Computed values

| crystal | space group | method | result | expt. |
|---|---|---|---|---|
| sodium orthoborate | Cmcm | a learned potential, on a structure that the potential relaxed and DFT didn't | volume by a learned potential, on a structure that it relaxed and DFT didn't 11.57 Å³ per atom; formation energy by a learned potential, on a structure that it relaxed and DFT didn't -2.180 eV per atom; energy above rivals by a learned potential, on a structure that it relaxed and DFT didn't 51 meV per atom | Na3BO3 (P21/c): volume 12.18 Å³/atom (diffraction) |
| K4BeP2 (potassium beryllium phosphide) | R-3m | r2SCAN | volume 32 Å³/atom | volume 32.36 Å³/atom (diffraction) |
| NaLaRe2O6 (sodium lanthanum rhenium oxide) | Pmn2_1 | r2SCAN | largest atomic moment 1.16 μB; magnetisation 0.00 T; lead of parallel spins over the best other order -393 meV per magnetic atom | - |
| CsLa2Br5 | I4/mcm | HSE06+D3 | formation energy -2.0 eV/atom | - |
| LaLu2O3F3 | Cm | HSE06 | computed band gap 6.3 eV | - |
| CaSb2O4 | P4/mmm | r2SCAN+rVV10 | volume 19 Å³/atom | - |
| CoFeVO4 | Imma | r2SCAN+U | formation energy -1.9 eV/atom | - |
| V2MoSi6 (vanadium molybdenum silicide) | C222 | r2SCAN | volume 13 Å³/atom | - |
| NaFe2OCl5 | P1 | r2SCAN+U | computed band gap 2.3 eV | - |
| Si2H6Se | P4_2nm | r2SCAN+D4 | magnetic moment 0.0 μB/atom | - |
| KNaAu2O4 (potassium sodium gold oxide) | C2/m | HSE06 | bulk modulus in HSE06 58 GPa; shear modulus in HSE06 24 GPa; Young's modulus in HSE06 63 GPa | - |
| Sr3Cu2H9 | P-3m1 | PBEsol | density 4.41 g/cm³; states at Fermi level 0.20 per eV per atom | - |
| Ba2BiNbO6 (barium bismuth niobium oxide) | R-3 | r2SCAN+rVV10 | volume 16 Å³/atom | - |
| CsMn2PO | I4mm | r2SCAN+rVV10 | formation energy -1.1 eV/atom | - |
| ThV2O7 | P63/mmc | PBE | formation energy -2.9 eV/atom | - |
| Ba2GeSe4 | P2_1/m | r2SCAN+rVV10 | density 5.13 g/cm³; energy above competing phases -47 meV/atom; cohesive energy 4.36 eV/atom | - |